Simulation summary

Crystal & Symmetry & Method & Remark & Result & experiment \\
\hline
WRe3 & P4/mmm, No. 123 & PET-OMat-S (machine-learned potential) & - & C44 130.7 GPa; ν_VRH 0.389; longitudinal wave speed c_L in a polycrystal 4.662 km s⁻¹; S-wave velocity of the polycrystalline material 1.986 km s⁻¹; θ_D^el 268.6 K & WRe3 (α-Mn type, I-43m): Debye temperature = 348 K (calorimetric) \\
InGaN2 & P-4m2, No. 115 & MACE-MPA-0 (machine-learned potential) & - & C44 78.93 GPa; ν_VRH 0.292; Vickers hardness predicted by an empirical model 8.812 GPa; longitudinal wave speed c_L in a polycrystal 5.566 km s⁻¹; S-wave velocity of the polycrystalline material 3.015 km s⁻¹; θ_D^el 418.2 K & - \\
wurtzite indium nitride & P6_3mc, No. 186 & DFT-LDA & doubtful & C44 48.68 GPa; ν_VRH 0.333; Vickers hardness predicted by an empirical model 8.270 GPa; longitudinal wave speed c_L in a polycrystal 5.561 km s⁻¹; S-wave velocity of the polycrystalline material 2.781 km s⁻¹; θ_D^el 375.8 K & Vickers hardness = 11.2 GPa, Debye temperature = 660 K (calorimetric, fit over narrow temperature range, heat capacity Debye fit); InN (P63mc): C44 = 55 GPa (film, grazing-incidence inelastic x-ray scattering) \\
Cs2CuBiBr6 & P4/mmm, No. 123 & PET-MAD-S 1.6 (machine-learned potential) & - & C44 9.82 GPa & - \\
zinc tantalate & P4_2/mnm, No. 136 & PET-OMat-S (machine-learned potential) & - & C44 69.30 GPa; ν_VRH 0.308; longitudinal wave speed c_L in a polycrystal 5.963 km s⁻¹; S-wave velocity of the polycrystalline material 3.141 km s⁻¹; θ_D^el 458.5 K & - \\
Ga2AlP2N & P3m1, No. 156 & PET-OMat-S (machine-learned potential) & - & C44 46.87 GPa & - \\
Heusler TiAlRu2 & Fm-3m & r²SCAN & - & C44 98.95 GPa; ν_VRH 0.307; longitudinal wave speed c_L in a polycrystal 6.610 km s⁻¹; S-wave velocity of the polycrystalline material 3.485 km s⁻¹; θ_D^el 482.6 K & - \\
CaZn5O6 & R3, No. 146 & SevenNet-0 (machine-learned potential) & - & C44 34.22 GPa; ν_VRH 0.368; longitudinal wave speed c_L in a polycrystal 5.662 km s⁻¹; S-wave velocity of the polycrystalline material 2.590 km s⁻¹; θ_D^el 368.3 K & - \\